Calculated properties

## ilmenite-type ZnTiO3 (R-3)
HSEsol results
theoretical lowest direct band-gap energy E_dir: 4.761 eV
experiment: band gap 3.06 eV

## InAlPAs (P3m1)
HSE results
theoretical lowest direct band-gap energy E_dir: 2.093 eV

## (100)-oriented Ga2AlAsSb2 surface (Imm2), 8.6 Å thick layer
PBE+D3(BJ) results
theoretical lowest direct band-gap energy E_dir: 0.507 eV

## rock-salt YN
revPBE results
theoretical lowest direct band-gap energy E_dir: 0.559 eV
experiment: smallest direct gap 1.45 eV (powder, optical absorption edge)

## rhombohedral Sb2Se3, free-standing 2D crystal, 1 monolayer
PBE+D4 results
theoretical lowest direct band-gap energy E_dir: 0.888 eV
experiment: bulk Sb2Se3 (orthorhombic, Pnma): smallest direct gap 1.17 eV (298 K)

## In4AlP3As2 (R3m)
HSE results
theoretical lowest direct band-gap energy E_dir: 1.020 eV

## Ge2BiSbTe5 (Cm)
HSE results
theoretical lowest direct band-gap energy E_dir: 0.339 eV

## (110)-oriented LiAlH4 surface (P-43m), 5.7 Å thick layer
LDA results
theoretical lowest direct band-gap energy E_dir: 4.543 eV

## (001)-oriented orthorhombic PbF2 surface, 3.9 Å thick layer
HSE06@PBE results
theoretical lowest direct band-gap energy E_dir: 5.784 eV
experiment: bulk PbF2 (CaF2 type, Fm-3m): band gap 5.0 eV (approximate)

## (001)-oriented LiNbO3 surface (C2/c), 19.6 Å thick layer
HSEsol results
theoretical lowest direct band-gap energy E_dir: 4.110 eV
experiment: bulk LiNbO3 (R3c): smallest direct gap 4.3 eV (single crystal, 298 K, direct transition)

## Hg2P3Cl (C2/c), (001) surface, 11.2 Å film
PBE0@PBE results
theoretical lowest direct band-gap energy E_dir: 1.188 eV

## ScGaAlN3 (P3m1), (11-20) surface, 4.8 Å film
HSE03 results
theoretical lowest direct band-gap energy E_dir: 2.305 eV

## Y2O3 (R-3c)
LDA (VWN) results
theoretical lowest direct band-gap energy E_dir: 4.463 eV
experiment: Y2O3 (Ia-3): band gap 5.7 eV

## Bi3SbTe6 (Cm), free-standing 2D crystal, 2 ML
PBE+D3(BJ) results
theoretical lowest direct band-gap energy E_dir: 0.522 eV

## CaCd2P2 (P-3m1)
GGA-PBE results
theoretical lowest direct band-gap energy E_dir: 0.816 eV
experiment: band gap 1.58 eV (powder, photoluminescence)

## (0001)-oriented GaAs surface (R-3m), 6.7 Å thick layer
PBE0@PBE results
theoretical lowest direct band-gap energy E_dir: 2.716 eV
experiment: bulk GaAs (zincblende, F-43m): band gap 1.42 eV (298 K)